Formula & Symmetry & System & Theory & Remark & Result & measured \\
\hline
InGaSe2 & - & nanosheet, uniaxially strained in-plane by -0.8%, normal to a shortest lattice vector & PBE & without LO-TO splitting & highest Γ-point phonon frequency 262 1/cm & - \\
tetragonal BaMnPb2 & I4/mmm, #139 & - & r2SCAN & - & DOS within ~0.2 eV of EF 0.622 states/eV per atom; largest local spin magnetic moment μ_spin 4.003 μ_B & - \\
monoclinic NaInW2O8 & P2, #3 & - & PBEsol & - & volume 12 Å^3/atom & NaInW2O8 (P2/c): volume 12.27 Å³/atom (diffraction) \\
Co3Pd & Imm2 & spins ferromagnetic & PBE & - & DOS within ~0.4 eV of EF 1.025 states/eV per atom; degree of spin polarisation around EF -71.41 %; largest local spin magnetic moment μ_spin 1.798 μ_B & - \\
hexagonal AlBN2 & P-6m2, #187 & - & rev-vdW-DF2 & - & volume 12 Å^3/atom & - \\
moissanite-6H (SiC) & - & starting from the P63mc structure & PW91 & doubtful: it includes the strain energy of another functional's geometry & formation enthalpy -0.3 eV/atom & formation enthalpy -65.2 kJ/mol (6H, 298 K) \\
tetragonal BaSrZr2O6 & P4/mmm, #123 & - & PBEsol & without LO-TO splitting & highest Γ-point phonon frequency 796 1/cm & - \\
InTiO3 & Pm-3m & - & PBE & - & lowest zone-center optical phonon frequency (negative if imaginary) -181.5 1/cm & - \\
orthorhombic CuGe2N3 & Cmc2_1, #36 & -1.6% biaxial strain parallel to (001) & PBE & - & DOS within ~0.4 eV of EF 0.039 states/eV per atom; E_strained − E_unstrained 6.748 meV per atom; avg. in-plane stress (+ = tension) -5.351 GPa & - \\
rhombohedral NaYAsBr & R3m, #160 & pressure: 4 GPa & BLYP & - & volume 26 Å^3/atom & - \\
monoclinic TaNbO5 & P2/m, #10 & +1.2% biaxial strain parallel to (001) & PBEsol & - & computed electronic band gap 2.6 eV & - \\
Bi4SeTe5 & - & nanosheet, +3.6% in-plane uniaxial strain perpendicular to the shortest lattice vector, other dimensions fixed & PBE & - & E_vac − E_VBM 5.4 eV & - \\